Calculated properties

TiSnSi2O8 (No. 71) | SevenNet-0 (machine-learned potential) | lowest optical phonon at the zone centre (negative if imaginary): 110.9 cm⁻¹
Na2Zn3Te4 (No. 215), biaxial ε_∥ = +0.5%, (111) plane | DFT-LDA | hole mass (harmonic mean over directions): 0.234 m_e | energy relative to the unstrained cell: 0.104 meV/atom | mean in-plane stress, positive in tension: 0.151 GPa
LiIrIn2 (No. 225) | DFT (PBEsol) | density of states within about 0.2 eV of the Fermi level: 0.378 states/eV per atom | mean Fermi velocity: 8.693 10⁵ m/s
V2RuCoGe2 (No. 31) | DFT (PBE) | density of states within about 0.4 eV of the Fermi level: 1.050 states/eV per atom
zinc blende gallium(III) arsenide, under uniaxial strain of -1% in the [111] direction | DFT (PBE) | volume: 23.8 Å³/atom; vs measured: unstrained GaAs (F-43m): volume = 22.59 Å³/atom (diffraction)
NiPt3Pd2Au2 (No. 42) | EAM (force field) | volume: 14.9 Å³/atom
Na3Cl2I (No. 187) | DFT-LDA | volume: 24.2 Å³/atom
palladium antimonide (No. 216) | LAK | calculated band gap: 0.00 eV; vs measured: PdSb (B8_1, P63/mmc): band gap = 0 eV (a metal, no gap)
Ti6BSi2 (No. 189) | MACE-MPA-0 (machine-learned potential) | volume: 14.6 Å³/atom; vs measured: volume = 14.86 Å³/atom (diffraction)
strontium hafnate (No. 74) | DFT (PBEsol) | volume: 13.4 Å³/atom
B2 CoFe, biaxial ε_∥ = -2.4%, (001) plane | PET-OMat-S (machine-learned potential) | energy relative to the unstrained cell: 7.557 meV/atom | mean in-plane stress, positive in tension: -4.294 GPa
CdInAlO4 (R3m), at 3 GPa | DFT (PBE) | volume: 12.5 Å³/atom
Ca2NCl (P-3m1) | DFT-LDA | formation energy: -2.01 eV/atom
HfSeTe (P3m1) | PBE+D3(BJ) | density: 8.025 g/cm³ | mean distance to the nearest neighbour: 2.736 Å | lattice constant a: 3.797 Å | lattice constant c: 6.381 Å | mean distance from the Hf site to its 6 nearest neighbours: 2.772 Å
dinickel germanide (No. 194) | DFT-LDA (remark: doubtful: it includes the strain energy of another functional's geometry) | formation energy: -0.33 eV/atom; vs measured: Ni2Ge (Pnma): formation enthalpy = -0.38 eV/atom (298 K)
GaBP2 (No. 160), biaxial ε_∥ = -4.5%, (0001) plane | PBEsol+D3 | energy relative to the unstrained cell: 45.34 meV/atom | mean in-plane stress, positive in tension: -9.501 GPa
In3AlN4 (No. 6), +2% [100] uniaxial strain, lateral dimensions fixed | PET-OMAD-S (machine-learned potential) | energy relative to the unstrained cell: 4.613 meV/atom | uniaxial stress, positive in tension: 5.130 GPa
CrMoN2 (No. 164), biaxial ε_∥ = -1%, (10-10) plane | DFT (PBE) (remark: doubtful) | lattice constant c: 5.345 Å | density: 8.098 g/cm³ | mean distance to the nearest neighbour: 2.062 Å | shortest distance from N to its first shell of neighbours: 2.030 Å | longest distance from N to its first shell of neighbours: 2.160 Å | strain normal to the (10-10) plane: 0.671 %
NbSn3Se8 (P-6m2) | DFT-LDA (remark: doubtful: it includes the strain energy of another functional's geometry) | formation energy: -0.29 eV/atom
TiW (No. 221) | DFT (PBE) | density: 11.99 g/cm³ | mean distance to the nearest neighbour: 2.752 Å | lattice constant a: 3.178 Å | shortest distance from W to another atom: 2.752 Å
In2GaAlSb4 (P3m1) | SevenNet-0 (machine-learned potential) | lowest optical phonon at the zone centre (negative if imaginary): 29.08 cm⁻¹
ErZn (Pm-3m), on the lattice of LaZn | DFT (PBEsol) | mean distance to the nearest neighbour: 3.196 Å | mean distance from the Er site to its 8 nearest neighbours: 3.196 Å
ZrTiTa2Si2 (No. 38) | r2SCAN meta-GGA | density of states within about 0.2 eV of the Fermi level: 0.761 states/eV per atom
AgInS2 (Fdd2) | TPSS | calculated band gap: 0.55 eV; vs measured: AgInS2 (chalcopyrite, I-42d): band gap = 1.88 eV (300 K, direct)
W3MoS4Se4 (No. 156), biaxial ε_∥ = -2%, (0001) plane | GLLB-SC | mean electron effective mass: 0.49 m_e
ThRu2Pb2 (No. 139) | AM05 | volume: 22.1 Å³/atom
InGa2Al3N6 (No. 8), at 16 GPa | DFT-LDA (remark: doubtful) | hole mass (harmonic mean over directions): 0.797 m_e
AlRhCu2 (P2/m), on the lattice of AlAgCu2 | SevenNet-l3i5 (machine-learned potential) | lowest optical phonon at the zone centre (negative if imaginary): 65.94 cm⁻¹
In2GaAlN4 (No. 160) | GFN1-xTB (tight binding) | volume: 14.9 Å³/atom
CoNi2Pt (No. 10) | SevenNet-l3i5 (machine-learned potential) | shear modulus (Hill average): 81.36 GPa | Young's modulus (Hill average): 218.2 GPa | Poisson's ratio (Hill average): 0.341 | longitudinal speed of sound in a polycrystal: 5.171 km/s | transverse speed of sound in a polycrystal: 2.542 km/s | elastic Debye temperature: 368.7 K
Sr2CaMoO6 (No. 87) | PET-OMAD-S (machine-learned potential) (remark: without LO-TO splitting) | highest zone-center phonon frequency: 792 cm-1
HfZr2NbN4 (No. 160), under uniaxial strain of -1.5% in the [0001] direction | DFT (PBEsol) | mean transverse strain: 0.484 %